First-principles data

According to PW91, gallium phosphide (GaP) has a conduction-band effective mass of 0.31 m0. In the lab, it shows an electron mass of 0.25 m_e (n-type, cyclotron mass, B along [100], pulsed-field cyclotron resonance).
According to GFN1-xTB (tight binding), B2NP (P3m1) (+0.5% uniaxial strain along [1-100]) (remark: without LO-TO splitting) has a highest optical phonon frequency at Γ of 935 cm^-1.
At the SevenNet-0+D3(BJ) (machine-learned potential) level, CsBaI3 (#221) (remark: without LO-TO splitting) shows a highest optical phonon frequency at Γ of 126 cm^-1.
According to DFT (r2SCAN), niobium (Nb) has a compression modulus of 174 GPa. Experiment gives Nb (Im-3m) a bulk modulus of 171 GPa (isothermal, K' fixed at ultrasonic value, high-pressure X-ray diffraction).
According to DFT-PBEsol, gallium arsenide (GaAs) ((001) biaxial strain, ε = +3%) has an energy relative to the unstrained structure of 13.21 meV/atom and an average in-plane stress (tensile positive) of 3.037 GPa.
At the DFT-PBE level, Hf8Al4CN3 (#164) shows a density of electronic states g(E) within roughly 0.4 eV on either side of the Fermi level of 0.332 states/eV per atom.
According to DFT-PBEsol, Cs4GaVAs4 (#23) has a magnetization M of 0.0 μB per atom.
According to SevenNet-0+D3(BJ) (machine-learned potential), alpha-quartz silica has a cell volume per atom of 13 Å^3/atom. When it is measured, the volume is 13.03 Å³/atom (diffraction).
At the DFT-PBEsol level, AgCuTa2O6 (#155) shows a calculated energy band gap of 0.8 eV.
According to DFT (r2SCAN), B2 SiCo has a magnetization M of 0.5 μB per atom.
According to DFT-PBE, Sn2GeSi (#6) (uniaxially strained by -3% along [001]) has a lattice parameter a of 7.548 Å, a lattice parameter b of 4.348 Å, a c of 13.75 Å, a density of 4.977 g/cm^3, an avg. NN distance rNN of 2.546 Å and a minimum first-shell distance around Ge of 2.447 Å.
According to DFT (r2SCAN), Mn2YNbO6 (#9) has an average distance from the Mn site to its first coordination shell of 2.132 Å.